When In₂OTi₆ in Fm3̄m, #225 is calculated with r2SCAN meta-GGA, the rigidity modulus is 59 GPa and the elastic modulus (E) is 154 GPa. When Fe₁₃Zn₃ in Amm2, #38 is calculated with r2SCAN meta-GGA, the average volume per atom is 12 Å³/atom. When AsCu₃Se₄ in Pmn2₁, #31 is calculated with r2SCAN meta-GGA, the volumetric mass density is 5.66 g/cm3, the formation energy ΔEcp relative to the most competing phases is 8 meV per atom, the E_coh is 3.27 eV atom⁻¹ and the density of states at the Fermi energy is 0.17 per eV per atom. In the lab, AsCu3Se4 (I-42m) shows a density of 5.61 g/cm³. When ε-FeSi-type NiSi is calculated with r2SCAN meta-GGA, the bulk elastic modulus is 203 GPa. Measurements on NiSi (P213) find a bulk modulus of 161 GPa (powder, diamond anvil cell XRD at room temperature). We ran r2SCAN meta-GGA on the (10-11) surface of Ba4Nb2O9 in P63/m (remark: perhaps lowered by a distortion) and found that its surface energy σ is 0.9 J m-2. When F₈Sn₃ in P2₁/c, #14 is calculated with r2SCAN+rVV10, the volumetric mass density is 5.12 g/cm3, the formation energy ΔEcp relative to the most competing phases is -22 meV per atom and the E_coh is 4.21 eV atom⁻¹. We ran the study of adsorption in HSE06+D4 (starting from r2SCAN's structures) on the (101̄4) surface plane of La₂MgO₆V in R3̄, #148 and found that its HSE06-D4 adsorption energy of CO is -0.45 eV. We ran HSE06 hybrid DFT on RbNiAsO4 in R-3 and found that its calculated lowest direct bandgap is 4.77 eV, its volumetric mass density is 4.32 g/cm3 and its formation energy ΔEcp relative to the most competing phases is -45 meV per atom. When Ir₂Mn in Cmcm, #63 is calculated with r2SCAN meta-GGA, the formation energy per atom is -0.3 eV atom⁻¹. When Cd₂Sc in Cmcm, #63 is calculated with r2SCAN meta-GGA, the formation energy per atom is -0.2 eV atom⁻¹. We ran r2SCAN+rVV10 on AlGa₁₀ZnZr₄ in P4mm, #99 and found that its net magnetization is 0.0 μB/atom. When the (111) surface plane of Al₂O₄Sr in Cmcm, #63 is calculated with r2SCAN meta-GGA (remark: perhaps lowered by a distortion), the surface energy σ is 0.7 J m-2. When LaMnRuGe2 in I-4m2 is calculated with r2SCAN meta-GGA, the net magnetization is 0.6 μB/atom. We ran r2SCAN+rVV10 on CrB-type SiSr and found that its net magnetization is 0.0 μB/atom. We ran r2SCAN meta-GGA on Y2Rh3Sn5 in Cmc21 and found that its net magnetization is 0.0 μB/atom. When Ga₂STe in P6̄m2, #187 is calculated with r2SCAN+rVV10, the net magnetization is 0.0 μB/atom. When Mn₂Ni₄Zr₃ in P1̄, #2 is calculated with r2SCAN meta-GGA, the average volume per atom is 15 Å³/atom. We ran HSE06 hybrid DFT on Ba₂Ge₂OS₆Zn in P4̄2₁m, #113 and found that its calculated lowest direct bandgap is 3.36 eV and its calculated band gap including spin-orbit coupling is 3.33 eV. When BaAg in Pnma is calculated with RPBE (remark: +4.02 eV and +4.41 eV on other faces), the C adsorption energy minus CO adsorption energy (RPBE) is 4.29 eV. We ran r2SCAN meta-GGA on Ni₂Pt₃ in I4/mmm, #139 and found that its average volume per atom is 14 Å³/atom. When Bi₂SeTe₂ in R3̄m, #166 is calculated with HSE06+D3, the formation energy per atom is -0.3 eV atom⁻¹. When it is measured, the formation enthalpy is -112 kJ/mol. We ran r2SCAN0 on tetragonal BaO₂ in I4/mmm, #139 and found that its calculated Eg is 4.7 eV. When BaBr₆Sr₂ in P3̄1m, #162 is calculated with r2SCAN+rVV10, the rigidity modulus is 6 GPa and the elastic modulus (E) is 18 GPa. When ThCuPO in P4/nmm is calculated with r2SCAN+rVV10, the average volume per atom is 16 Å³/atom. We ran GGA-PBEsol on Ga₅IrU in P4/mmm, #123 and found that its rigidity modulus is 80 GPa and its elastic modulus (E) is 197 GPa. We ran r2SCAN+rVV10 on BrSTi in Pmmn, #59 and found that its sliding barrier ΔE_slide is 6.09 meV/Å^2 and its barrier height for layer gliding (at the higher-barrier gap where there are two) is 6.09 meV/Å^2. We ran r2SCAN meta-GGA on the (114) surface plane of AlCa₂P₃Pt₇ in I4̄m2, #119 and found that its work function is 4.6 eV. We ran HSE06 with spin-orbit coupling where it matters, at 300 K on 2H-AlN and found that its hole density-of-states effective mass (HSE06) is 1.65 m0. We ran r2SCAN meta-GGA on CuLuS₃Sr in Cmcm, #63 and found that its rigidity modulus is 24 GPa and its elastic modulus (E) is 65 GPa. We ran r2SCAN meta-GGA on MgZn2O3 in Immm and found that its net magnetization is 0.0 μB/atom. When SbSc₆Se₃ in P2₁/m, #11 is calculated with r2SCAN meta-GGA, the average volume per atom is 22 Å³/atom. We ran r2SCAN meta-GGA on CaGeO₃ perovskite in Pnma, #62 and found that its net magnetization is 0.0 μB/atom.